formula & symmetry & system & functional & remark & result & experiment \\
\hline
LiMnAs & P4/nmm & -0.5% biaxial strain in the (100) plane & GGA-PBEsol & - & lattice constant c 6.008 Å; density 4.576 g/cm³; mean distance to the nearest neighbour 2.505 Å; shortest distance from Mn to its first shell of neighbours 2.462 Å; longest distance from Mn to its first shell of neighbours 2.467 Å; strain normal to the (100) plane 0.274 % & unstrained LiMnAs (LiMnP type, P4/nmm): density = 4.02 g/cm³ (measured density); unstrained LiMnAs (P4/nmm): a = 4.263, c = 6.179 Å (neutron powder diffraction) \\
CoRuCrO$_4$ & Imma & - & PBE+U & - & formation energy -1.66 eV per atom & - \\
Cu2ZnSiTe4 & Fmm2 & - & r²SCAN & - & onset of strong absorption (10 per μm) 1.518 eV; reflectance at 589 nm 30.87 %; refractive index at 589 nm 3.352; extinction coefficient at 589 nm 0.675; refractive index at 193 nm 1.640; extinction coefficient at 193 nm 2.132 & - \\
Ba$_4$Rh$_2$AuZn & P$\bar{6}$m2 & - & r2SCAN+rVV10 & - & volume 37.2 Å³ per atom & - \\
K2NiF4-type Ca$_2$GeO$_4$ & I4/mmm & +0.75% biaxial strain in the (100) plane & CHGNet 0.3.0 (machine-learned potential) & - & energy relative to the unstrained cell 1.091 meV/atom; mean in-plane stress, positive in tension 1.842 GPa & - \\
CoPt3GeSi3 & Pm & - & MACE-MPA-0 (machine-learned potential) & - & lowest optical phonon at the zone centre (negative if imaginary) 51.53 cm⁻¹ & - \\
C$_4$H$_{20}$B$_4$Cl$_2$N$_2$O$_6$ & P$\bar{1}$ & +2.4% uniaxial strain along [010], other dimensions held & GW (G0W0@r2SCAN) & - & theoretical band gap 7.23 eV & - \\
Cd$_5$ZnS$_2$Te$_4$ & Cm & - & GGA-PBEsol & - & formation energy -0.44 eV per atom & - \\
γ-MgH$_2$ & Pbcn & - & GGA-PBEsol & - & electron effective mass 0.52 electron masses & - \\
ordered Mg$_{0.2}$Zn$_{0.8}$Se$_{0.2}$Te$_{0.8}$ & R3m & - & r²SCAN & - & hole mass (harmonic mean over directions) 0.284 m_e & - \\
AlB2-type TiB$_2$ & - & - & HSE & - & volume 8.4 Å³ per atom & volume = 8.59 Å³/atom (diffraction) \\
Sn2CuIn2 & C2/m & - & GGA-PBEsol & - & volume 22.9 Å³ per atom & - \\
Ir$_4$HgTl$_3$ & P4/mmm & - & MACE-MPA-0 (machine-learned potential) & - & shear modulus (Hill average) 36.44 GPa; Young's modulus (Hill average) 101.7 GPa; elastic constant C11 221.6 GPa; elastic constant C12 131.8 GPa; elastic constant C13 153.4 GPa; elastic constant C33 164.1 GPa & - \\
C$_{16}$H$_{16}$N$_2$S$_4$ & P$\bar{1}$ & at 4 GPa & r2SCAN+D3(BJ)-ATM & - & volume 8.8 Å³ per atom & - \\
CrTi$_2$ZrN$_4$ & R3m & - & r²SCAN & - & density of states within about 0.2 eV of the Fermi level 0.302 states/eV per atom; spin polarisation near the Fermi level -17.45 %; largest spin moment on one atom 2.491 μB & - \\
Ru$_7$Pt & Fmm2 & -1% uniaxial strain along [010] & r²SCAN & - & volume 13.7 Å³ per atom & - \\
Ni3S4 & C2/m & on the lattice of Ni3Se4 & GGA-PBEsol & - & theoretical band gap 0.00 eV & - \\
HfTaGe & P4/nmm & - & HSE & doubtful: it includes the strain energy of another functional's geometry & formation energy -0.66 eV per atom & - \\
Na$_4$HgP$_2$ & R$\bar{3}$m & - & r²SCAN & - & formation energy -0.47 eV per atom & - \\
Co3Zn2Sn & P-3m1 & - & GGA-PBE & - & lattice constant a 4.182 Å; lattice constant c 10.29 Å & - \\
CsGeO$_6$Cl & P312 & - & MACE-MPA-0 (machine-learned potential) & - & volume 16.0 Å³ per atom & - \\
ZrZnPbAl & Pmmm & - & GGA-PBEsol & - & density of states within about 0.2 eV of the Fermi level 0.456 states/eV per atom & - \\
Sn2GeSiP4 & I-4 & - & r²SCAN & - & volume 22.2 Å³ per atom & - \\
BeHgZn3Te5 & Imm2 & - & GGA-PBEsol & - & formation energy -0.31 eV per atom & - \\
CoRh3As4P4 & P1 & - & MACE-MPA-0 (machine-learned potential) & - & formation energy -0.55 eV per atom & - \\
GaAl2B2P5 & R3m & - & r2SCAN+D3(BJ) & - & formation energy -0.34 eV per atom & - \\
Sr3ZnO4 & Pm-3m & - & HSE03 & - & theoretical band gap 1.10 eV & - \\
CdHgZn4Se6 & P3m1 & - & GGA-PBEsol & - & formation energy -0.54 eV per atom & - \\
RbY$_2$TlSe$_4$ & P$\bar{6}$m2 & - & GGA-PBEsol & - & elastic Debye temperature 221.8 K & - \\
TaTi$_6$ & I4/mmm & - & HISS & - & volume 17.4 Å³ per atom & - \\
C$_3$H$_5$N$_3$O$_8$ & Cmc2$_1$ & at 4 GPa & MACE-MPA-0+D3(BJ) (machine-learned potential) & without LO-TO splitting & highest zone-center phonon 3196 cm⁻¹ & - \\
ZrCrSb & Pnma & -0.8% uniaxial strain along [010] & r²SCAN & - & volume 19.9 Å³ per atom & - \\